Calculations on Sr5Pd2In (space group I4/mcm) with r2SCAN yield an interband contribution to ε2 at 0.5 eV of 52, an interband contribution to ε2 at 0.75 eV of 33, an interband contribution to ε2 at 1 eV of 27, an interband contribution to ε2 at 1.25 eV of 24, an interband contribution to ε2 at 1.5 eV of 20 and an interband contribution to ε2 at 2 eV of 13.
With r2SCAN, we obtain for La2Mg15Al2 (space group R-3m) a bare conduction-electron plasma energy Ep of 2.96 eV, a smallest eigenvalue of the unscreened plasma frequency tensor of 2.88 eV, a lowest plasmon frequency of 11.09 eV, a plasmonic FOM (−Re ε/Im ε) at 633 nm of 0.90, an opaque-surface solar absorptance α_sol of 28 % and a daylight transmission at 10 nm thickness of 19 %.
Calculations on C10H8IN3NiO (space group C2/m) with r2SCAN+rVV10 yield an EFG Vzz (Ni) of 7.74 ×10²¹ V/m², an asymmetry parameter of the electric field gradient at Ni of 0.34, an abs(CQ) for Ni of 30.3 MHz, a highest zero-field quadrupole resonance frequency of the Ni nuclei of 15.5 MHz, an EFG Vzz (O) of 8.23 ×10²¹ V/m² and an asymmetry parameter of the electric field gradient at O of 0.36.
Calculations on Mn (space group P4132) with r2SCAN yield a largest local spin moment inside an integration sphere of 3.76 Bohr magnetons, an average spin splitting within 1 eV below the valence band maximum of 0.035 eV, an average spin splitting in the lowest 1 eV of unoccupied states of 0.029 eV, a max. current spin polarization P_max of 29 % and a stabilization energy of the best altermagnetic state over the best competing magnetic state of 16 meV per magnetic atom. Measurements on Mn (I-43m) find an ordered moment of 1.9 μB (for Mn).